Computed values

compound	space group	system	method	remark	computed band gap [eV]	experiment
AlAsGa$_{2}$Sb$_{2}$	Imm2	-	GLLB-SC	-	0.4	-
O$_{8}$Ti$_{3}$V	Cm	-	PBE	doubtful: the gap is so narrow that the bands may be crossed or inverted	0.1	-
wurtzite gallium arsenide	-	-1.5% (0001) biaxial strain	HSE06	-	1.4	unstrained GaAs (zincblende, F-43m): band gap = 1.43 eV
Pb$_{4}$SeTe$_{5}$Zn$_{2}$	Pm	+1% strain along the [100] axis, no transverse cell relaxation	PBE0@PBE	-	1.6	-
Ba$_{2}$O$_{9}$SrZr$_{3}$	Pmm2	-	PBE	-	3.2	-
BiCl$_{6}$Li	R$\bar{3}$	-1% strain applied along the [0001] axis	PBEsol	-	0.7	-
hexagonal boron nitride	-	-0.8% strain applied along the [1$\bar{1}$00] axis	rVV10	doubtful: the cell may not be fully relaxed	3.6	unstrained BN (hexagonal, P63/mmc): band gap = 6.0 eV (direct)
MgS$_{2}$Sr	P4/mmm	in the unit cell of SrMgSe$_{2}$	PBE0@PBE	-	2.7	-
AsGa$_{3}$Sb$_{2}$	Imm2	-1.6% strain applied along the [100] axis	PBE	-	0.0	-
magnesium germanium nitride (MgGeN$_{2}$)	P3m1	+0.8% strain applied along the [0001] axis	PW91	-	0.0	MgGeN2 (Pna21): band gap = 4.28 eV (film, optical transmittance)
InLa$_{6}$Mg	P4/mmm	-	PBEsol	-	0.0	-
ZnMnSeTe	R-3m	spins alternating (0001) planes	LDA	-	0.0	-
PdPtSi$_{2}$Ti$_{2}$	Pmn2$_{1}$	+2.4% strain applied along the [001] axis	PBE	-	0.0	-
ordered Si$_{0.5}$Ge$_{0.5}$	P3m1	-	GW (G0W0@PBE)	-	0.8	Si0.5Ge0.5 (alloy, amorphous): optical gap = 1.45 eV (film, hydrogenated a-Si,Ge:H, about 50 at.% Ge, glow discharge, Tauc plot)
lanthanum aluminum germanide (LaAlGe)	P$\bar{6}$m2	-	PBEsol	-	0.0	LaAlGe (body-centred tetragonal, LaPtSi type, I41md): band gap = 0 eV (metallic, no gap)
InGaS2	-	sheet, +1% uniaxial strain along a shortest lattice vector	PBE0@PBE	-	3.3	-
CoFePd$_{2}$	P2/m	-	PBEsol	-	0.0	-
ordered Mg$_{0.5}$Zn$_{0.5}$O	R$\bar{3}$m	-	PBE0@PBE	-	4.9	Mg0.5Zn0.5O (alloy): band gap = 4.5 eV (film)
SbScSeTe$_{2}$	-	2D slab, isotropic in-plane strain of +2.4%	optB88-vdW	-	0.8	-
LaLiO$_{6}$Ti$_{2}$	I$\bar{4}$2m	-	LDA	-	2.1	-
HT-lithium cobalt oxide	-	-1.5% biaxial (11$\bar{2}$0) strain at constant perpendicular cell length	BLYP	-	0.9	-
zinc blende ZnS	F$\bar{4}$3m	-	GW (G0W0@PBE)	-	3.3	band gap = 3.54 eV (sphalerite, 298 K)
ordered NiGe$_{0.625}$Si$_{0.375}$	Pm	applied [100]–[010] shear of +1.5%	r2SCAN	-	0.0	-
tetragonal barium titanate	-	+2.4% biaxial (100) strain at constant perpendicular cell length	HSEsol	-	3.2	unstrained BaTiO3 (perovskite, P4mm): band gap = 3.22 eV